Calculations on stannite-type Cu2FeGeSe4 with r2SCAN yield a density ρ of 5.483 g cm⁻³, a mean nearest-neighbour (NN) spacing of 2.404 angstrom, a lattice constant a of 5.608 angstrom, a c lattice constant of 11.01 angstrom and a mean Ge-site bond distance (CN = 4) of 2.421 angstrom. In the lab, it shows a density of 5.47 g/cm³ (tetragonal, calculated from X-ray cell) and a = 5.601 Å (tetragonal).
With PBEsol, we obtain for Ti3NbCo8 (P-4m2) (+1% [110] uniaxial strain) a lattice constant a of 4.660 angstrom, a c lattice constant of 6.548 angstrom, a density ρ of 8.269 g cm⁻³, a mean nearest-neighbour (NN) spacing of 2.439 angstrom, a minimum first-shell distance around Ti of 2.685 angstrom and a first-shell Ti bond distance (max.) of 2.866 angstrom.
Calculations on SrLa2Cu2O6 (I4/mmm) (-2% [100] uniaxial strain) with PBEsol yield a c lattice constant of 19.81 angstrom, a density ρ of 6.845 g cm⁻³, a mean nearest-neighbour (NN) spacing of 2.107 angstrom, a minimum first-shell distance around O of 1.875 angstrom, a first-shell O bond distance (max.) of 2.322 angstrom and an average lateral strain of 0.537 %. Measurements on unstrained SrLa2Cu2O6 (tetragonal, I4/mmm) find c = 19.94 Å.
Calculations on ZrN (P63/mmc) with LDA yield a B0 of 278 GPa. When ZrN (Fm-3m) is measured, the bulk modulus is 216 GPa (single crystal, from measured single-crystal elastic constants).
Calculations on BaNi8P4 (I4/m) with PBE yield a mean atomic volume of 13.7 A^3/atom.
With GFN1-xTB (tight binding), we obtain for W2SSe3 (P3m1) (+0.5% [1-100] uniaxial strain) a mean atomic volume of 18.4 A^3/atom.
Calculations on Sn7C (P-43m) (-1.5% isotropic strain within the (001) plane) with PET-OMat-S (machine-learned potential) yield a wavenumber of the lowest-lying optical phonon at the Brillouin zone centre (negative if imaginary) of 36.16 cm⁻¹.
With PBEsol, we obtain for MnFePd3Ni3 (Amm2) a lattice constant a of 3.682 angstrom, a cell length b of 7.446 angstrom, a c lattice constant of 7.314 angstrom, a density ρ of 10.04 g cm⁻³, a mean nearest-neighbour (NN) spacing of 2.549 angstrom and a minimum first-shell distance around Ni of 2.541 angstrom.